When Ga₂NiSc in Cmcm, no. 63 is calculated with DFT-r2SCAN, the volume is 15.3 A^3/atom. In the lab, it shows a volume of 15.59 Å³/atom (diffraction). When a neutral He interstitial in GaPt₆Ti in P4/mmm, no. 123 (32 atoms per supercell) is calculated with DFT-r2SCAN, the largest host-atom relaxation distance is 0.667 Å. We ran DFT-r2SCAN on In substituting for Tl in TlHf₂C in P6₃/mmc, no. 194 (sublattice concentration 1/8) and found that its substitution energy is -0.36 eV. We ran DFT-r2SCAN on In substituting for Au in Au₄Ti in C2/m, no. 12 (sublattice concentration 1/24) and found that its substitution energy is 0.69 eV. We ran r2SCAN+rVV10 on a neutral Au vacancy (next to 8 Al and 3 Au) in CoAu3Al6 in P3m1 (40-atom cell, from the pure elements) (remark: doubtful) and found that its E_form is 1.33 eV. We ran MACE-MPA-0 (machine-learned potential) on Sr₄SiGeO₈ in Cmmm, no. 65 and found that its shear sound speed (polycrystalline) is 3.813 km s⁻¹ and its Debye temperature derived from elastic moduli is 536.6 K. When a RbCsHCl(11-20) slab in R3m, no. 160 (d_slab = 6.8 Å) is calculated with DFT-HSE06, the theoretical Eg is 3.35 eV. We ran MACE-MPA-0 (machine-learned potential) on ZrHfSc₆O₂ in Cm, no. 8 and found that its GH is 47.31 GPa, its Hill-averaged Young's modulus is 121.2 GPa, its highest zone-center phonon frequency of the computed cell is 441.8 cm^-1, its mixing energy relative to Sc₃ZrO and Sc₃HfO in the Cm structure is 0.686 meV/atom, its νH is 0.281 and its longitudinal sound speed in the polycrystalline material is 5.587 km s⁻¹. When a neutral Ir-on-In antisite (7-fold site) in In₇Ir₃ in Im-3m, no. 229 (40 atoms per supercell) is calculated with r2SCAN+rVV10 (remark: doubtful: the moment doesn't fit the electron count, so bands are partly filled on this k-mesh), the net magnetic moment of the simulation cell (spin only) is 1.25 μ_B and the highest spin moment of any atom is 0.501 μ_B. We ran CAM-B3LYP on Mn substituting for Cu in WSnCu₆Se₈ in F-43m, no. 216 (sublattice concentration 1/24) (remark: doubtful) and found that its theoretical widest DOS gap near the Fermi level EF is 3.522 eV and its theoretical energy gap between occupied and unoccupied states is 3.522 eV. We ran DFT (LDA) on the (001) surface of TiNiCu2 in P4/nmm (10.4 Å film) and found that its work function is 4.99 eV. We ran DFT-PBEsol on a CuIrMg₄(101) slab in P4/mmm, no. 123 (d_slab = 9.1 Å) and found that its work function is 3.22 eV.